Calculated properties

With r2SCAN+rVV10, we obtain for BaZnF4 (space group Cmc2_1) an a-axis length of 4.214 Å, a b-axis length of 14.315 Å and a cell length c of 5.762 Å. As measured, it has a = 4.194, b = 14.539, c = 5.84 Å (150 K, diffraction, on the paper's own axes). With HSE06+D3, we obtain for Cu3CdTi4O12 (space group Im-3) (remark: in its own antiferromagnetic order) a net magnetization of 0.00 μB per atom.